{"compound": "MoTiSi4", "space_group": "No. 13", "method": "LDA", "remark": "doubtful: it includes the strain energy of another functional's geometry", "formation energy [eV/atom]": -0.59}
{"compound": "InScYN3", "space_group": "No. 44", "system": "[001]–[100] shear strain: +1.8%", "method": "PBEsol", "electron effective mass [m_e]": 0.38}
{"compound": "HgMg2Ba3B3O9F3", "space_group": "No. 146", "method": "PBE", "volume [Å³/atom]": 14.7}
{"compound": "WSe2", "system": "ultrathin sheet", "method": "r2SCAN", "ionization potential [eV]": 5.34}
{"compound": "ZrSiC2", "space_group": "No. 160", "method": "PET-OMAD-S+D3(BJ) (machine-learned potential)", "elastic constant C44 [GPa]": 22.49, "Poisson's ratio (Hill average)": 0.352, "longitudinal speed of sound in a polycrystal [km/s]": 7.217, "transverse speed of sound in a polycrystal [km/s]": 3.449, "elastic Debye temperature [K]": 491.9}
{"compound": "HfS2", "space_group": "P21/c", "method": "PBE", "theoretical band gap [eV]": 0.91, "measured": "HfS2 (C6): band gap = 1.96 eV (indirect)"}
{"compound": "LaRh2As2", "space_group": "P4/nmm", "method": "PBE", "density [g/cm³]": 8.703, "mean distance to the nearest neighbour [Å]": 2.649, "lattice constant a [Å]": 4.337, "lattice constant c [Å]": 10.03, "mean distance from the La site to its 16 nearest neighbours [Å]": 3.310, "measured": "a = 4.313, c = 9.879 Å (tetragonal CaBe2Ge2-type, powder XRD)"}
{"compound": "WMoS4", "space_group": "P-6m2", "system": "+2% uniaxial strain along [1-100]", "method": "PBE+D3(BJ)", "static dielectric constant": 12.4}
{"compound": "PtSeTe", "system": "ultrathin sheet, in-plane εxx = εyy = -0.5%", "method": "PBE+SOC", "remark": "doubtful", "work function [eV]": 4.93}
{"compound": "HgZn2SeTe2", "space_group": "No. 119", "method": "PET-OMAD-S (machine-learned potential)", "volume [Å³/atom]": 28.1}
{"compound": "Sn2GeSi", "space_group": "Pmm2", "method": "optB88-vdW", "remark": "doubtful", "density of states within about 0.2 eV of the Fermi level [states/eV per atom]": 0.072}
{"compound": "Cu10ScSr", "space_group": "No. 191", "system": "P = 8 GPa", "method": "PBE+SOC", "density of states within about 0.4 eV of the Fermi level [states/eV per atom]": 0.482}